First-principles data

chalcostibite CuSbS2 / MACE-MPA-0 (machine-learned potential) / atomic volume: 21 Å^3/atom; vs experimental value: volume 20.70 Å³/atom (diffraction)
GeBiSe3 [R-3, rhombohedral] / PET-OMAD-S+D3(BJ) (machine-learned potential) / E_f: -0.3 eV per atom
SrSnO3 [Imma, orthorhombic], +2% (100) biaxial strain, out-of-plane dimension fixed / LMBJ / conduction-band effective mass: 0.36 m0
brookite TiO2 [Pbca], -0.75% uniaxial strain along [100] / DFT-r2SCAN / a-axis length: 5.111 Å / unit cell dimension b: 9.225 Å / unit-cell edge length c: 5.469 Å / density: 4.114 g/cm^3 / mean distance to the closest neighbouring atom: 1.887 Å / d_min(O–first shell): 1.870 Å; vs experimental value: TiO2 (oP24, Pbca): a = 9.19 Å (on the paper's own axes); unstrained TiO2 (brookite, Pbca): density 4.17 g/cm³ (theoretical density)
C3F6 [P-1, triclinic] / HSE06+D3(BJ) / calculated electronic band gap: 6.7 eV
CdSc2Ni [P4/mmm, tetragonal] / AM05 / density of states N(E) averaged over approximately EF ± 0.2 eV: 0.725 states/eV per atom / Fermi velocity averaged over the Fermi surface: 4.237 10⁵ m/s
TaNbNi2Si2 [Pmn21, orthorhombic] / DFT-r2SCAN / density of states N(E) averaged over approximately EF ± 0.4 eV: 0.562 states/eV per atom
Au2CuGa [P4/mmm, tetragonal], in the unit cell of Pt2CuGa / DFT-r2SCAN / density of states N(E) averaged over approximately EF ± 0.2 eV: 0.272 states/eV per atom / Fermi velocity averaged over the Fermi surface: 11.50 10⁵ m/s
MgFe2O3 [Immm] / DFT-r2SCAN / atomic volume: 10 Å^3/atom
LuMg2La [Fm-3m, cubic] / PET-OMat-S (machine-learned potential) / E_f: -0.1 eV per atom
Ru2Hf2C3 [C2/m, monoclinic], +1.5% uniaxial deformation along [001] / DFT-r2SCAN / density of states N(E) averaged over approximately EF ± 0.2 eV: 0.505 states/eV per atom / E_strained − E_unstrained: 2.524 meV per atom / uniaxial stress (tension positive): 4.265 GPa
PtPdSi [Amm2, orthorhombic], -1.5% uniaxial deformation along [100] / DFT-r2SCAN / density of states N(E) averaged over approximately EF ± 0.2 eV: 0.199 states/eV per atom / E_strained − E_unstrained: 0.717 meV per atom / uniaxial stress (tension positive): -1.267 GPa
Co3AgAu3 [I4mm, tetragonal] / EAM (force field) / atomic volume: 14 Å^3/atom
Mo2AlC MAX phase [P63/mmc] / MACE-MPA-0 (machine-learned potential) / E_f: -0.2 eV per atom
VNi [P4/mmm, tetragonal] / rSCAN / density of states N(E) averaged over approximately EF ± 0.2 eV: 0.896 states/eV per atom / Fermi velocity averaged over the Fermi surface: 3.750 10⁵ m/s
Ti2Bi [I4/mmm, tetragonal], under 6 GPa pressure / DFT-r2SCAN / volumetric change: -6.044 %
Sc2Au2In3 [C2/m, monoclinic] / PET-MAD-S 1.6 (machine-learned potential) (remark: without LO-TO splitting) / top zone-centre optical mode: 231 cm^-1
Pb3CaO4 [Cmmm, orthorhombic] / MACE-MPA-0 (machine-learned potential) / lowest Γ-point phonon frequency excluding acoustic modes (imaginary reported as negative): -153.3 cm^-1
LuNiP2 [P4/nmm] / HISS (remark: without LO-TO splitting) / top zone-centre optical mode: 359 cm^-1
C22H24S2 [P-1, triclinic] / HSE06+D3 / atomic volume: 9 Å^3/atom; vs experimental value: volume 9.79 Å³/atom (300 K, diffraction)
AlBrI2 [P-1, triclinic], under 4 GPa pressure / rev-vdW-DF2 / atomic volume: 31 Å^3/atom
Ga3B2As5 [Imm2, orthorhombic] / MS0 / atomic volume: 19 Å^3/atom
In3B2Sb5 [I-4m2, tetragonal] / r2SCAN+D3(BJ) / density of states N(E) averaged over approximately EF ± 0.2 eV: 0.087 states/eV per atom
PdNiIn2Bi [P3m1, trigonal], +0.75% (10-10) biaxial strain / vdW-DF3-opt1 / density of states N(E) averaged over approximately EF ± 0.2 eV: 0.511 states/eV per atom
NbAs2 [C2/m, monoclinic], -3% (100) biaxial strain / SOGGA / E_strained − E_unstrained: 28.44 meV per atom / average in-plane normal stress (+ tensile, − compressive): -8.905 GPa
TiCoNi2Ge2 [P4mm, tetragonal], in the unit cell of TiPdNi2Ge2 / HISS / calculated electronic band gap: 0.0 eV
CaCu5-type YCo5, +1.5% uniaxial deformation along [11-20] / DFT-PBEsol / atomic volume: 13 Å^3/atom; vs experimental value: unstrained YCo5 (P6/mmm): volume 14.06 Å³/atom (diffraction)
Ca4P2ClI [R-3m, rhombohedral] / DFT-r2SCAN / conduction-band effective mass: 0.48 m0
BaAg2As2 [I4/mmm, tetragonal], -0.8% uniaxial deformation along [001] / DFT-PBEsol / density of states N(E) averaged over approximately EF ± 0.2 eV: 0.401 states/eV per atom / E_strained − E_unstrained: 0.216 meV per atom / uniaxial stress (tension positive): -0.341 GPa
Ti5Co6Ni [Immm, orthorhombic] / PET-MAD-S 1.6 (machine-learned potential) / atomic volume: 12 Å^3/atom
InScGe2O7 [C2] / MACE-MPA-0+D3(BJ) (machine-learned potential) / bulk modulus B0: 138 GPa
WCoSi [F-43m] / DFT (LDA) / density of states N(E) averaged over approximately EF ± 0.2 eV: 1.357 states/eV per atom / Fermi velocity averaged over the Fermi surface: 2.299 10⁵ m/s